Rb2AgBr3Cl in Amm2; MACE-MPA-0 (machine-learned potential); volume: 40.1 A^3/atom
InGaSSe2 in Cc, -0.5% biaxial strain in the (010) plane; vdW-DF; elastic strain energy: 0.284 meV atom⁻¹; mean in-plane stress (negative in compression): -0.282 GPa
W6MoSn in Pm-3; DFT (PBEsol); electronic density of states near the Fermi level (within about 0.2 eV): 0.628 states/eV per atom; G_VRH: 104.4 GPa; VRH-averaged elastic modulus E: 278.6 GPa; stiffness matrix element C11: 531.0 GPa; stiffness matrix element C12: 153.2 GPa; stiffness matrix element C44: 68.65 GPa
CsKLa2O4 in P-6m2; PET-OMat-S+D3(BJ) (machine-learned potential); volume: 19.7 A^3/atom
Cu2GeSe3 in Cmc21; DFT (r2SCAN); calculated bandgap energy: 0.15 eV; vs expt.: Cu2GeSe3 (Imm2): band gap 0.78 eV
MgSO4 in I41/amd; EV93; calculated E_g^dir: 6.551 eV
MnCo2In in Fm-3m; PET-OMat-S (machine-learned potential); lowest optical-branch frequency at the BZ center (negative for an imaginary mode): 192.2 cm^-1
Fe2CrCSn in P4/mmm, uniaxial [001] strain of +3%; mBEEF; electronic density of states near the Fermi level (within about 0.2 eV): 0.665 states/eV per atom; spin polarisation in the vicinity of the Fermi level: -12.49 %; largest local spin magnetic moment μ_spin: 2.806 μ_B; elastic strain energy: 7.106 meV atom⁻¹; uniaxial stress σ (positive in tension): 5.595 GPa
Sr2CoRuFe2Si4 in C222; DFT (r2SCAN); density: 5.393 g/cm3; nearest-neighbor distance averaged over all atoms: 2.455 Å; a: 5.741 Å; length of lattice vector b: 10.45 Å; lattice constant c: 5.739 Å; mean bond length between the Co site and its 4 nearest neighbours: 2.236 Å
ZnTeO4 in P2/c; HISS (remark: without LO-TO splitting); top zone-centre optical mode: 859 cm^-1
AgCd2GaTe4 in I-42m; mBJ; electron effective mass: 0.14 mₑ
NbN in Pm-3m; PBEsol+DMFT; max. long-lived d moment (PM state): 0.123 μ_B; maximum equal-time d-shell moment: 1.620 μ_B; quasiparticle mass enhancement: 1.104